Calculated properties

GGA-PBEsol predicts that NbW (Pm-3m) has an elastic constant C44 of 73.31 GPa, a Poisson's ratio (Hill average) of 0.343, a longitudinal speed of sound in a polycrystal of 5.121 km/s, a transverse speed of sound in a polycrystal of 2.503 km/s and an elastic Debye temperature of 329.1 K. HSE03 gives ordered Mg0.5Zn0.5O (P3m1, No. 156) a calculated band gap of 3.06 eV. Measurements on Mg0.5Zn0.5O (alloy, P63mc) find a band gap of 4.5 eV (film). GGA-PBE gives ordered Mg0.25Cd0.75Te (P3m1, No. 156) a volume of 35.8 Å³/atom. GGA-PBEsol gives C3Mo2N4Ti5 (Imm2, No. 44) (+3% biaxial strain in the (100) plane, other dimensions held) (remark: doubtful: the average over energy may be far from the value at the Fermi level itself, and can even change the other way) a density of states within about 0.4 eV of the Fermi level of 0.450 states/eV per atom. r²SCAN predicts that La2NiSnO6 (P21/c) (+1.5% biaxial strain in the (001) plane, other dimensions held) has a net moment of 0.20 μB/atom. GGA-PBE gives a two-dimensional crystal of Br4FeMn (+1% uniaxial strain in its plane, at right angles to a shortest lattice vector) a net moment of 1.50 μB/atom. r²SCAN gives ordered Sn0.5625Si0.4375 (Cm, No. 8) (+2.4% biaxial strain in the (001) plane) a volume of 28.9 Å³/atom. GGA-PBEsol gives Mg2S4SeZn3 (R3m, No. 160) (+4.5% biaxial strain in the (0001) plane) a strain normal to the (0001) plane of -3.511 %. PBE+D3(BJ) gives NaH4BO4 (sodium tetrahydroxyborate) (P21/c, No. 14) (at 0.5 GPa) a volume of 8.4 Å³/atom. Experiment gives NaH4BO4 (P21/c) at ambient pressure a volume of 8.88 Å³/atom (diffraction). HSE06@PBE gives a two-dimensional crystal of Sb2Se2Te (+4.5% biaxial strain in its plane) (remark: doubtful) an electron affinity of 4.84 eV. r²SCAN predicts that C6Si5Sn (C2, No. 5) (+2.4% biaxial strain in the (100) plane, other dimensions held) has a hole mass (harmonic mean over directions) of 0.473 m_e, an energy relative to the unstrained cell of 20.57 meV/atom and a mean in-plane stress, positive in tension of 11.89 GPa. PET-OMAD-S+D3(BJ) (machine-learned potential) predicts that Al6As6GaN (Imm2, No. 44) has a lowest optical phonon at the zone centre (negative if imaginary) of 50.29 cm⁻¹. GW (G₀W₀@PBE) gives zinc-blende aluminum phosphide (-1.5% uniaxial strain along [001]) a calculated smallest direct gap of 4.118 eV. In the lab, unstrained AlP (zincblende, F-43m) shows a smallest direct gap of 3.63 eV (4 K, optical). GGA-PBEsol predicts that polar orthorhombic hafnium oxide (Pca21, No. 29) (+0.8% uniaxial strain along [010]) has a calculated smallest direct gap of 4.584 eV. In experiments on unstrained HfO2 (phase not stated), the smallest direct gap is 5.9 eV. MACE-MPA-0 (machine-learned potential) predicts that YAlO3 (yttrium orthoaluminate) (R32, No. 155) (at 2 GPa) has a volume of 11.6 Å³/atom. In the lab, YAlO3 (P63/mmc) at ambient pressure shows a volume of 12.34 Å³/atom (diffraction). GGA-PBEsol gives MoW2 (P-3m1, No. 164) (+1.5% biaxial strain in the (0001) plane) (remark: without LO-TO splitting) a top optical phonon of 218 cm-1.